First-principles data

With LDA, we obtain for InBN₂ (space group No. 187) an average volume per atom of 14.2 A^3/atom. Calculations on Mg₂ZnO₃ (magnesium zinc oxide) (space group No. 71) (+3% (001) biaxial strain) with PBE0@PBE yield a theoretical band-gap energy of 5.17 eV. With GGA-PBEsol, we obtain for CsW₃O₉ (cesium tungsten oxide) (space group No. 191) (+0.5% strain applied along the [0001] axis) an average volume per atom of 14.1 A^3/atom. Calculations on ordered InP₀.₅As₀.₅ (space group No. 115) (shear strain of +3.6% between the [110] and [001] directions) with GGA-PBEsol yield an E_strain of 4.131 meV/atom and a shear stress τ of 1.388 GPa. Calculations on In3AsSb2 (space group Imm2) (+0.75% biaxial strain in the (001) plane) with GGA-PBEsol yield a unit-cell edge length a of 4.547 angstrom, a cell length b of 13.63 angstrom, a cell parameter along the c axis of 6.306 angstrom, a mass density of 5.632 g/cm^3, a mean NN distance of 2.707 angstrom and a distance from indium to the closest atom in its first coordination shell of 2.645 angstrom. With MACE-MPA-0 (machine-learned potential), we obtain for HfZrNi2Sn2 (space group R3m) (+1.5% biaxial strain in the (11-20) plane) an E_strain of 6.260 meV/atom and an average in-plane normal stress (+ tensile, − compressive) of 3.380 GPa. Calculations on Sc₃CoBC₃ (space group No. 8) (-1.5% strain applied along the [100] axis) with GGA-PBE yield a theoretical band-gap energy of 0.00 eV. Calculations on Ba₂CoVO₆ (barium cobalt vanadium oxide) (space group No. 25) with GGA-PBE yield a magnetic moment per atom of 0.30 μB/atom. With MACE-MPA-0 (machine-learned potential), we obtain for TiNb₃Li₄ intermetallic (space group No. 229) (-1% (111) biaxial strain) (remark: without LO-TO splitting) an ω_max(Γ) of 483 cm⁻¹. Calculations on a two-dimensional (2D) nanosheet of platinous sulfide with r2SCAN+rVV10 yield a theoretical band-gap energy of 0.00 eV. With PBE0@PBE, we obtain for a two-dimensional (2D) nanosheet of platinum ditelluride (+0.75% uniaxial strain along the shortest lattice vector) a CBM depth below vacuum of 3.77 eV. Calculations on Pb2ZrTiO6 (space group Pmm2) with GGA-PBEsol (remark: doubtful) yield an electron effective mass m* of 1.00 m_e. Calculations on NiAs-type iron monoxide (+4.5% [112̄0] uniaxial strain, lateral dimensions fixed) with GGA-PBEsol yield a magnetic moment per atom of 0.00 μB/atom. Calculations on HfTiNb2N4 (space group Pmm2) with r²SCAN yield a D(E) averaged from about 0.2 eV below to about 0.2 eV above EF of 0.432 states/eV per atom. With GGA-PBE, we obtain for NbMo₂ intermetallic (space group No. 139) an E_f of -0.11 eV atom⁻¹. Calculations on BiIn₃O₆ (bismuth indium oxide) (space group No. 146) with LDA yield an E_f of -1.86 eV atom⁻¹. With PET-OMat-S (machine-learned potential), we obtain for TiSi₆C₇ (space group No. 160) (+0.75% strain applied along the [0001] axis) an average volume per atom of 10.9 A^3/atom. Calculations on a two-dimensional (2D) nanosheet of BiSbSeTe₂ (strained +1.5% along both in-plane axes) with r2SCAN+D3(BJ) yield a direction-averaged hole mass mh (harmonic mean) of 0.550 m_e, an E_strain of 3.492 meV/atom and a mean normal membrane stress (tension positive) of 1.224 N/m. With r2SCAN+rVV10, we obtain for Ti₂PtNiSi₂ (titanium platinum nickel silicide) (space group No. 11) a theoretical band-gap energy of 0.00 eV. With PET-OMat-S+D3(BJ) (machine-learned potential), we obtain for AsTaBr₈ (space group No. 10) (at the lattice parameters of SbTaBr₈) a lowest zone-center optical phonon frequency (negative if imaginary) of -77.52 cm⁻¹. Calculations on ZrO2 (space group P42/nmc) (+2.4% uniaxial strain along [110]) with r²SCAN (remark: doubtful) yield a direction-averaged hole mass mh (harmonic mean) of 1.401 m_e. With GGA-PBE, we obtain for TiPd₃ intermetallic (space group No. 221) (at the lattice parameters of TiRh₃) (remark: doubtful) a D(E) averaged from about 0.2 eV below to about 0.2 eV above EF of 0.305 states/eV per atom. With PBE+D4, we obtain for Zn4Se2STe (space group Pm) a direction-averaged hole mass mh (harmonic mean) of 0.241 m_e. Calculations on ScBiAl2O6 (space group P4/mmm) with GGA-PBEsol yield an E_f of -2.56 eV atom⁻¹. With Stillinger-Weber (force field), we obtain for ordered Hg₀.₅Zn₀.₅Te (space group No. 156) (+0.75% (0001) biaxial strain) an E_strain of 0.911 meV/atom and an average in-plane normal stress (+ tensile, − compressive) of 0.633 GPa. Calculations on AgAl₃ intermetallic (space group No. 123) (-3% (001) biaxial strain) with EAM (force field) yield an average volume per atom of 16.4 A^3/atom. With r2SCAN+D4, we obtain for tetragonal lanthanum carbide (6 GPa) a D(E) averaged from about 0.2 eV below to about 0.2 eV above EF of 0.305 states/eV per atom and a mean magnitude of the group velocity on the Fermi surface of 7.913 10⁵ m/s. Calculations on Sn3SSe5 (space group P3m1) (on the lattice of Pt3SSe5) with rev-vdW-DF2 yield a D(E) averaged from about 0.2 eV below to about 0.2 eV above EF of 0.281 states/eV per atom. Calculations on a sheet of CeTe3 with GGA-PBEsol (remark: doubtful) yield a magnetic moment per atom of 0.18 μB/atom. Calculations on CaZn₂P₂ (calcium zinc phosphide) (space group No. 164) (+3% (101̄0) biaxial strain) with GGA-PBEsol yield an average volume per atom of 19.4 A^3/atom. As measured, unstrained CaZn2P2 (P-3m1) has a volume of 19.31 Å³/atom (diffraction). With GGA-PBE, we obtain for IrCo3 (space group Cmc21) (-0.8% biaxial strain in the (001) plane) a unit-cell edge length a of 8.225 angstrom, a cell length b of 5.093 angstrom, a cell parameter along the c axis of 4.519 angstrom, a mass density of 12.95 g/cm^3, a mean NN distance of 2.510 angstrom and a distance from cobalt to the closest atom in its first coordination shell of 2.507 angstrom. Calculations on Ba₂ScCoO₅ (barium scandium cobalt oxide) (space group No. 74) with PBE+U yield a largest single-site spin moment (m_max) of 2.840 μB.